DFT-HSE06 run on Bi2Ba5OSe (P4/mmm), using the Ba5Bi2OTe cell parameters finished: theoretical E_g (direct) = 1.091 eV, Hill shear modulus = 19.70 GPa, Hill Young's modulus E_H = 48.48 GPa, elastic modulus C11 = 60.42 GPa, elastic modulus C12 = 16.18 GPa, elastic modulus C13 = 16.27 GPa
DFT-HSE06 run on LaBaNO (R3m), -2.4% biaxial strain parallel to (0001) finished: theoretical E_g (direct) = 1.759 eV, hole effective mass (harmonic mean over directions) = 0.977 m_0
HSEsol run on scheelite-type PWO (I41/a), [001] axis strained uniaxially by +0.5% finished: theoretical E_g (direct) = 4.562 eV [measured: unstrained PbWO4 (I41/a): optical gap = 4.2 eV (room-temperature reflectance maximum)]
GW (G0W0 from r2SCAN) run on InCuSi2O6 (R3), +0.5% biaxial strain parallel to (0001) finished: theoretical E_g (direct) = 2.330 eV
HSE06+D3(BJ) run on YHI2 (P63/mmc) finished: theoretical E_g (direct) = 3.919 eV
DFT-PBEsol run on Hg3Mg2Te5 (I-4m2) finished: theoretical E_g (direct) = 0.284 eV
RS-DDH run on C11H8BrN3O (P-1), under 4 GPa finished: theoretical E_g (direct) = 3.926 eV
DFT-HSE06 run on Ga2ZnAg2S5 (Cm), -0.5% biaxial strain parallel to (001) finished: theoretical E_g (direct) = 1.719 eV
DFT-HSE06 run on C3H6MoN2O6 (P21/m), at 3 GPa finished: theoretical E_g (direct) = 3.993 eV
HSE06+D3 run on NbSI2 (C2) finished: theoretical E_g (direct) = 1.416 eV
DSH run on C2H12Ga2N2 (P21/c), under 2 GPa finished: theoretical E_g (direct) = 7.465 eV
r2SCAN0 run on Lu2C2N4O (C2/c) finished: theoretical E_g (direct) = 6.136 eV